We ran r²SCAN+rVV10 on Ba3N in P63/mcm and found that its cell volume per atom is 44.7 Å³ per atom.
We ran r²SCAN on breyite (CaSiO3) in P-1 and found that its cell volume per atom is 12.5 Å³ per atom. In experiments on it, the volume is 12.56 Å³/atom (diffraction).
We ran r²SCAN on PRhSiTh2 in No. 194 and found that its cell volume per atom is 22.9 Å³ per atom.
When AsHLaLi in No. 187 is calculated with r²SCAN, the cell volume per atom is 16.8 Å³ per atom.